DFT results

Within r²SCAN, MoBa3N3 (Cmcm) is found to have a density ρ of 5.826 g/cm3, a mean NN distance of 2.257 Å, a lattice constant a of 9.247 Å, a lattice parameter b of 11.42 Å, a unit-cell edge length c of 5.937 Å and a mean distance between the barium site and the 5 closest atoms of 2.929 Å.
Within r²SCAN, Cu4AuEr (F-43m) is found to have a formation enthalpy of -0.40 eV atom⁻¹.
Within HSE06, TiCaGe2O7 (C2) (+0.5% (001) biaxial strain) is found to have a maximum first-shell bond length around oxygen of 1.933 Å and a relative change in the (001) interplanar spacing of -0.493 %.
NiZrGe2 (P4/nmm) was studied in PBEsol+DMFT, where its largest persistent d-electron local moment in the paramagnet equals 0.103 μ_B, its maximum instantaneous local moment of a d shell equals 0.997 μ_B and its ratio of the quasiparticle effective mass to the band mass equals 1.182.
Within HSE06+D3(BJ), C4H10N2S4 (P21/c) is found to have a m_e* of 1.26 m_e.
Within r2SCAN+rVV10, Co6ZrGe6 (P6/mmm) (remark: doubtful: it includes the strain energy of another functional's geometry) is found to have a formation enthalpy of -0.23 eV atom⁻¹.
GaAlBP3 (Imm2) was studied in RPA@r2SCAN, where its formation enthalpy equals -0.40 eV atom⁻¹.
Within N12, PdSnF6 (R-3m) is found to have a formation enthalpy of -1.68 eV atom⁻¹.
C10H12N2O4 (P-1) was studied in HSE06+D3(BJ), where its calculated E_g equals 5.33 eV.
Within vdW-DF2, Al5As4Sb (I-4) is found to have an elastic stiffness coefficient c13 of 36.13 GPa, an elastic stiffness coefficient c33 of 87.44 GPa, an elastic stiffness coefficient c44 of 46.07 GPa, a Hill-averaged Poisson ratio of 0.221, a theoretical Vickers hardness (H_v, empirical model) of 5.498 GPa and a polycrystalline longitudinal sound velocity of 5.370 km s⁻¹.
CuAu-type PtNi was studied in GGA-PBEsol, where its lattice constant a equals 2.678 Å, its unit-cell edge length c equals 3.575 Å, its density ρ equals 16.44 g/cm3 and its mean NN distance equals 2.604 Å.
Ni7PtCuRu3 (Pmmm) was studied in HSE06, where its formation enthalpy equals 0.35 eV atom⁻¹.
Within PBEsol+U, U3O8 (Cmmm) (+1.5% (010) biaxial strain) is found to have a maximum site-projected spin moment of 1.061 μ_B.
AlBiCu2Se4 (I-42m) was studied in GGA-PBEsol, where its volume equals 24.0 Å³/atom.
Within HSE06, GaCsSe3 (Cc) is found to have a minimum first-shell coordination distance d_min of Cs of 3.738 Å and a maximum first-shell bond length around cesium of 4.015 Å.
Sn4SiGe3 (R3m) (+1.5% uniaxial strain along [0001], other dimensions held) was studied in r²SCAN, where its density of electronic states g(E) within roughly 0.2 eV on either side of the Fermi level equals 0.105 states/eV per atom, its strain-induced change in total energy equals 2.041 meV per atom and its applied uniaxial stress (σ > 0 for tension) equals 1.638 GPa.
Within PET-OMat-S (machine-learned potential), CuAu-type InCuS2 is found to have a volume of 21.7 Å³/atom. In experiments on InCuS2 (I-42d), the volume is 21.20 Å³/atom (diffraction).
GaInCd2Ag2 (Pm) was studied in r2SCAN+D3(BJ)-ATM, where its density of electronic states g(E) within roughly 0.2 eV on either side of the Fermi level equals 0.287 states/eV per atom.
Ba3SSe2 (Immm) ([001], [100] shear strain component = +3%) was studied in HSE06, where its calculated E_g equals 2.87 eV.
Within SevenNet-l3i5 (machine-learned potential), AlIr7 (I4/mmm) (remark: without LO-TO splitting) is found to have a maximum zone-center phonon frequency (no LO-TO splitting) of 255 cm^-1.
CuNpCsS3 (Cmcm) (under uniaxial strain of +2% in the [010] direction) was studied in HSE06, where its maximum site-projected spin moment equals 2.897 μ_B.
Li3Ag5 (P4/mmm) (+1% (110) biaxial strain) was studied in optB88-vdW, where its density of electronic states g(E) within roughly 0.2 eV on either side of the Fermi level equals 0.352 states/eV per atom.
Hg6NbZr (Amm2) was studied in r2SCAN+SOC (remark: doubtful: it includes the strain energy of another functional's geometry), where its formation enthalpy equals -0.02 eV atom⁻¹.
Te3Se4 (C2/m) (at 4.5 GPa) was studied in HSE06+D3(BJ), where its calculated E_g equals 0.00 eV.